DFT results

With r2SCAN, we obtain for IrGe [#62] a density of 14.05 g/cm³, an energy above competing phases of -16 meV/atom, a cohesive energy of 5.82 eV/atom and a states at Fermi level of 0.52 per eV per atom.
Calculations on Mg2Zn2Ta2O9 [P-3c1] with HSE06 yield a volume of 11 Å³/atom.
With r2SCAN, we obtain for the (213) surface of Fe2Co [P4/mmm] a work function of 4.2 eV.
With r2SCAN, we obtain for CdW₈Nb [#12] an energy of formation of 0.0 eV/atom.
With r2SCAN, we obtain for PbBe₂P₂O₈ [#14] a bulk modulus of 76 GPa.
Calculations on NbLaO₄ [#36] with DD-r²SCANH with spin-orbit coupling yield a calculated band gap of 5.1 eV. In experiments on NbLaO4 (monoclinic fergusonite, C2/c), the band gap is 4.35 eV (powder, UV-vis diffuse reflectance).
Calculations on an ordered Cd₀.₅Zn₀.₅As₂(210) slab [#14] with r2SCAN yield a surface energy of 0.5 J/m2.
With r2SCAN, we obtain for CaTbPd2P2 [P63/mmc] a density of 6.77 g/cm³, an energy above competing phases of -10 meV/atom and a states at Fermi level of 0.25 per eV per atom.
Calculations on V₃Ca₅LiO₉ [#12] with HSE06 yield a density of 3.93 g/cm³ and an energy above competing phases of 62 meV/atom.
Calculations on Rh₂SiSb [#11] with PBEsol yield a net moment of 0.0 μB/atom.
Calculations on TiGe₂O₆ [#60] with r2SCAN yield a bulk modulus of 235 GPa.
Calculations on the (10-12) surface of Ca2Y3Ge3 [P63/mcm] with r2SCAN yield a surface energy of 0.9 J/m2.
With HSE06, as a correction to r²SCAN+rVV10, we obtain for the (100) surface of LiI [Fm-3m] (against: Si) an ionisation energy by HSE06 of 6.48 eV and an electron affinity by HSE06 of 1.17 eV. When LiI (Fm-3m) is measured, the ionisation energy is 7.3 eV (photoemission threshold) and the electron affinity is 1.4 eV.
Calculations on Sc2Cr3O12 [Fmm2] with HSE06 yield a calculated band gap of 2.9 eV.
Calculations on Mg(OH)2 [Fd-3m] with HSE06 yield a calculated least direct gap of 5.42 eV.
With r2SCAN, we obtain for AuGe₆P₆ [#12] an energy of formation of 0.0 eV/atom.